Simulation summary

## Ba$_{2}$IrO$_{3}$ [Immm]
HSE06 results
computed band gap: 0.0 eV

## Mg$_{2}$HgO$_{3}$ [C2/m]
HSE06 results
computed band gap: 2.9 eV

## clausthalite (lead monoselenide), applied [001]–[110] shear of +1.8%
MN12-SX results
computed band gap: 1.0 eV
measured: unstrained PbSe (Fm-3m): band gap = 0.27 eV (powder, diffuse reflectance)

## CdZn$_{2}$O$_{3}$ [P3m1]
HSE06 results
computed band gap: 1.6 eV

## Rb2Li2CaZnSe4 [C222], +3.38% shear strain between [010] and [001]
GAM results
computed band gap: 2.1 eV

## SrCd$_{3}$O$_{4}$ [Pm-3m], keeping the SrCa$_{3}$O$_{4}$ lattice
HISS+SOC results
computed band gap: 1.7 eV

## Ta$_{5}$Co [Cmmm]
r²SCAN results
computed band gap: 0.0 eV

## TaNb$_{2}$S$_{2}$Se$_{4}$ [P3m1]
r²SCAN results
computed band gap: 0.0 eV

## MgGeSbAsO$_{8}$ [Cm]
HSE06 results
remark: doubtful: two programs disagree under PBEsol
computed band gap: 3.3 eV

## Si$_{2}$CGe [P-4m2], P = 7.5 GPa
GFN1-xTB (tight binding) results
computed band gap: 0.0 eV

## ZrNi$_{4}$Cu [F-43m]
r²SCAN results
computed band gap: 0.0 eV

## AuPS$_{2}$ [Pm]
rVV10 results
computed band gap: 0.4 eV

## NiAlPSe [R3m]
r²SCAN results
computed band gap: 0.0 eV

## hexagonal boron nitride, uniaxial strain ∥ [1-100]: -1.5%
RS-DDH results
computed band gap: 6.3 eV
measured: unstrained BN (hexagonal, P63/mmc): band gap = 5.97 eV (bulk)

## Cd$_{3}$HgZn$_{2}$Te$_{6}$ [Cm], +3% (100) biaxial strain
HSE06 results
computed band gap: 1.1 eV

## In4AlSb3As2 [Imm2]
HSEsol results
computed band gap: 0.6 eV